formula, symmetry, system, theory, remark, result, experiment
orthorhombic ZrHfSr2O6, "Pmm2, orthorhombic", -, MACE-MPA-0 (machine-learned potential), -, softest optical mode frequency at q = 0 (negative if unstable) 44.54 cm-1, -
GaAlPSb, Pmm2, -, DFT (PBE), -, electron effective mass m* 0.16 m0, -
monoclinic Ti2Ba2N3F3, "Cm, monoclinic", -, PET-MAD-S 1.6 (machine-learned potential), -, atomic volume 14 Å^3/atom, -
orthorhombic VWO4, "Cmmm, orthorhombic", FM, TPSS, -, computed E_gap 0.0 eV, -
Ta5NbN3, Cm, +2% biaxial strain in the (001) plane, DFT (r2SCAN), -, DOS within ~0.2 eV of EF 0.322 states/eV per atom; mean biaxial stress (tension positive) 9.681 GPa, -
gamma-P3N5, Imm2, -3.6% biaxial strain in the (001) plane, DFT-LDA, without LO-TO splitting, top zone-centre optical mode 1211 cm-1, -
Ta4NbCrC4, C2/m, -, PET-OMat-S (machine-learned potential), without LO-TO splitting, top zone-centre optical mode 705 cm-1, -
hexagonal InCuAgPd3, "P-6m2, hexagonal", pressure: 2.5 GPa, PET-OMat-S (machine-learned potential), -, atomic volume 16 Å^3/atom, -
Zn2SSe, P3m1, -, DFT (PBE), -, Voigt–Reuss–Hill shear modulus 29.18 GPa; Hill-averaged Young's modulus 75.79 GPa; elastic stiffness constant C11 104.3 GPa; elastic stiffness constant C12 47.04 GPa; elastic stiffness constant C13 34.94 GPa, -
tetragonal CsKClI, "P4/mmm, tetragonal", pressure: 1 GPa, WC, -, atomic volume 42 Å^3/atom, -
orthorhombic NbZr2CN2, "Imm2, orthorhombic", -, LAK, -, DOS within ~0.2 eV of EF 0.311 states/eV per atom, -
monoclinic NbW2Si6, "C2/m, monoclinic", -, DFT (PBE), -, Nb-site bond length averaged over the 10 nearest neighbours 2.668 Å, -
monoclinic InSc3YN5, "Cm, monoclinic", -, DFT (PBE), -, hole conductivity effective mass (directional harmonic mean) 0.524 m0, -
brookite TiO2, -, "(010) biaxial strain, ε = +1.6%", PBE+U, -, computed E_gap 2.7 eV, "unstrained TiO2 (brookite, Pbca): band gap 3.0 eV"
tetragonal CdRbSb, "P4/nmm, tetragonal", -, DFT (PBEsol), -, heat of formation -0.4 eV/atom, -
orthorhombic TiSrO3, "Amm2, orthorhombic", -, PET-OMat-S (machine-learned potential), -, atomic volume 12 Å^3/atom, TiSrO3 (Pm-3m): volume 11.85 Å³/atom (diffraction)
trigonal ZnCdO2, "P3m1, trigonal", "(0001) biaxial strain, ε = +2.25%", DFT (PBE), -, cell length a 3.507 Å; unit-cell edge length c 5.555 Å; mass per unit volume 5.887 g/cm³; mean NN distance 2.056 Å; d_min(Zn–first shell) 1.975 Å; largest Zn–ligand distance in the first coordination shell 2.092 Å, -
rhombohedral FeBi2ScO6, "R3, rhombohedral", [11-20]–[0001] shear strain: +6.75%, PBEsol0, not the ground state, magnetic moment per atom 0.5 μB per atom, -
orthorhombic Y2NBr3, "Ibam, orthorhombic", pressure: 1.5 GPa, DFT (PBEsol), -, hole conductivity effective mass (directional harmonic mean) 0.596 m0, -
trigonal Cd3MgS2Se2, "P3m1, trigonal", -, PBEsol+D3, without LO-TO splitting, top zone-centre optical mode 367 cm-1, -
orthorhombic TaYCa2F12, "C222, orthorhombic", -, DFT (PBEsol), doubtful, hole conductivity effective mass (directional harmonic mean) 4.814 m0, -
GdGaAl2O6, Cm, -, PET-OMat-S (machine-learned potential), -, atomic volume 12 Å^3/atom, -
tetragonal Nb2CN, "P4/mmm, tetragonal", [100] axis strained uniaxially by +4.5%, LAK, -, DOS within ~0.2 eV of EF 0.459 states/eV per atom; average Fermi velocity 7.704 10⁵ m/s; strain energy 26.55 meV atom⁻¹; uniaxial stress σ (positive in tension) 15.45 GPa, -
MnPS3, -, "sheet, on the lattice of MnPSe3", DFT (PBEsol), -, CBM depth below vacuum 5.3 eV, -